Simulation summary

According to r²SCAN, monoclinic GeSiON2 (space group Cm, monoclinic) has an atomic volume of 12.7 Å³ per atom.
According to r2SCANh, Cs2Au2Bi (space group P-3m1) has an atomic volume of 40.7 Å³ per atom.
At the r2SCAN+rVV10 level, monoclinic GeIr2O7 (space group P21/c, monoclinic) shows an atomic volume of 10.1 Å³ per atom.
According to r²SCAN, rhombohedral Zn3As2 (space group R-3, rhombohedral) has an atomic volume of 20.2 Å³ per atom. Experiment gives Zn3As2 (Pn-3m) a volume of 19.61 Å³/atom (diffraction).
According to r2SCAN+U, orthorhombic BiFe4SbO9 (space group Pmc21, orthorhombic) has an atomic volume of 13.5 Å³ per atom.
According to r²SCAN, cubic LiTiPtAl (space group F-43m, cubic) has an atomic volume of 14.2 Å³ per atom.
According to r2SCAN+rVV10, monoclinic YC (space group P21/c, monoclinic) has an atomic volume of 17.1 Å³ per atom.
According to r²SCAN, tetragonal KLaSi (space group P4/nmm, tetragonal) has an atomic volume of 39.1 Å³ per atom.